First-principles data

| Compound | Space group | System | observed | Theory | Remark | Result |
|---|---|---|---|---|---|---|
| Mn5O8 | P63mc | - | - | r²SCAN+U | - | free energy of adsorption ΔG_ads of OH 1.00 eV; overpotential for water oxidation to O₂ 0.93 V; Gibbs free energy change for converting adsorbed OH to adsorbed O 2.16 eV; unsigned offset of the step free energy ΔG(OH → O) from 1.6 eV 0.56 eV |
| orthorhombic tetraindium tritelluride | Pnnm | - | - | r²SCAN+rVV10 | - | density ρ 6.22 g/cm³; energy relative to competing phases -1 meV/atom; cohesive energy E_c 2.96 eV atom⁻¹ |
| hexagonal RbCdAs | P6_3/mmc | - | - | r²SCAN+rVV10 | - | formation enthalpy -0.51 eV atom⁻¹ |
| monoclinic Y4Hf6Ga2N5 | C2/m | - | - | DFT-PBEsol | - | V/N 16.3 A^3/atom |
| Nb2VS4 | P21/m | (20-1) surface | - | DFT-r2SCAN | - | work function 4.84 eV |
| trigonal BiMgTeI3 | P3m1 | - | - | r²SCAN+rVV10 | - | incompressibility 19 GPa |
| trigonal Pb2MgSe3 | P-3m1 | - | - | the RPA on the rivals' mixture (on r²SCAN's orbitals) | - | energy above the mixture of competing phases (RPA) 37 meV/atom |
| hexagonal K2CaAu3As3 | P6_3/mmc | - | - | DFT-r2SCAN | - | modulus of rigidity (G) 21 GPa; elastic modulus 54 GPa |
| tetragonal Mn2Ni5Al | P4/mmm | - | - | DFT-r2SCAN | - | V/N 11.6 A^3/atom |
| monoclinic KCr20S32 | C2/m | - | - | DFT-r2SCAN | the magnetic order is undecided | total magnetic moment per atom 0.85 Bohr magnetons per atom |
| orthorhombic MgPt3Sn5 | Imm2 | (051) surface | - | DFT-r2SCAN | - | γ_surf 0.77 J/m^2 |
| orthorhombic YTh2GeSi4 | Fdd2 | (001) surface | - | RPBE | - | RPBE molecular adsorption energy of N2 -0.11 eV |
| In4Se5S | Imm2 | interstitial Cu | - | DFT-r2SCAN | may include the filling of a band | E_bind (single Cu interstitial) 0.33 eV |
| β-silicon triboride | - | - | band gap = 2.0 eV (diffuse reflectance) | DFT-HSE06 | - | theoretical bandgap energy 2.15 eV |
| tetragonal Hf2Nb3C2 | I4/mmm | - | - | DFT-r2SCAN | - | incompressibility 198 GPa |
| monoclinic LiGeO2F | P2_1/m | - | - | r²SCAN+rVV10 | - | formation enthalpy -2.38 eV atom⁻¹ |
| LuCoGa | Pnma | - | - | DFT-r2SCAN | - | total magnetic moment per atom 0.00 Bohr magnetons per atom |
| orthorhombic Sc3HfCN4 | Cmmm | - | - | DFT-r2SCAN | - | total magnetic moment per atom 0.00 Bohr magnetons per atom |
| rhombohedral Mg9Zn2As4Te5 | R-3m | - | - | DFT-HSE06 | - | theoretical smallest direct band-gap energy E_g,dir 1.91 eV |
| tetragonal TaWN | P4/nmm | - | - | r²SCAN+rVV10 | - | theoretical bandgap energy 0.00 eV |
| Y5Ag2Bi | I4/mcm | - | - | DFT-PBEsol | - | total magnetic moment per atom 0.00 Bohr magnetons per atom |
| monoclinic CaP2O6N2H6 | P2_1/c | (110) surface | - | r²SCAN+rVV10 | - | γ_surf 0.55 J/m^2 |
| rhombohedral ordered Ba0.5Ca0.5Te | R-3m | - | - | r²SCAN+rVV10 | - | incompressibility 36 GPa |
| monoclinic Ba2ZnO3 | C2/c | - | - | DFT-r2SCAN | - | incompressibility 83 GPa |
| rhombohedral Mn2Co5Ir13 | R3m | (0001) surface, slab: large | - | learned potential, on a structure that it relaxed and DFT didn't | - | machine-learning force field (MLFF) adsorption energy ΔE_ads of N at a geometry relaxed only with the MLFF -0.52 eV; machine-learning force field (MLFF) adsorption energy ΔE_ads of O at a geometry relaxed only with the MLFF 0.58 eV; MLIP-predicted adsorption energy difference (N minus O) at the MLIP-optimized geometry without DFT reoptimization -1.10 eV |
| monoclinic SrY11Zn2S10 | C2/m | - | - | DFT-r2SCAN | - | density ρ 4.72 g/cm³; energy relative to competing phases 9 meV/atom; cohesive energy E_c 5.29 eV atom⁻¹; Fermi-level density of states 0.30 per eV per atom |
| rhombohedral CuTiS2 | R3m | - | - | DFT-HSE06 | - | theoretical bandgap energy 0.34 eV |
| tetragonal NaSrTeF | P4/nmm | - | - | r²SCAN+rVV10 | - | incompressibility 40 GPa |
| tetragonal CsPt8Si8 | P422 | - | - | DFT-r2SCAN | - | modulus of rigidity (G) 57 GPa; elastic modulus 150 GPa |
| LaYAl2O6 | P21/m | - | - | DFT-r2SCAN | - | total magnetic moment per atom 0.00 Bohr magnetons per atom |
| triclinic NdTbGaAlO6 | P-1 | - | - | DFT-r2SCAN | - | incompressibility 199 GPa |
| trigonal CuCo2IrTe6 | P-31m | - | - | DFT-r2SCAN | - | density ρ 8.59 g/cm³; energy relative to competing phases 66 meV/atom; cohesive energy E_c 3.57 eV atom⁻¹; Fermi-level density of states 0.44 per eV per atom |